{"compound": "SrCo4O8", "space_group": "C2/m", "method": "r²SCAN+U", "volume [Å³ per atom]": 12.3}
{"compound": "Mg2AsN3", "space_group": "Cmc21", "method": "DFT (r2SCAN)", "volume [Å³ per atom]": 12.0}
{"compound": "YHf3N4", "space_group": "Cmmm", "method": "DFT (r2SCAN)", "volume [Å³ per atom]": 12.2}
{"compound": "Mg3BN3", "space_group": "P6_3/mmc", "method": "r²SCANh", "volume [Å³ per atom]": 12.3, "experimental value": "volume 12.46 Å³/atom (diffraction)"}
{"compound": "CdPuO4", "space_group": "Cmmm", "method": "DFT (r2SCAN)", "volume [Å³ per atom]": 14.0}
{"compound": "LiMgAuSn", "space_group": "F-43m", "method": "r²SCAN+rVV10", "volume [Å³ per atom]": 17.9, "experimental value": "volume 16.89 Å³/atom (diffraction)"}
{"compound": "NaTe", "space_group": "Pbcn", "method": "hybrid DFT (HSE06)", "volume [Å³ per atom]": 30.4}
{"compound": "Ca6N3H2Br", "space_group": "P-3m1", "method": "DFT (r2SCAN)", "volume [Å³ per atom]": 17.4}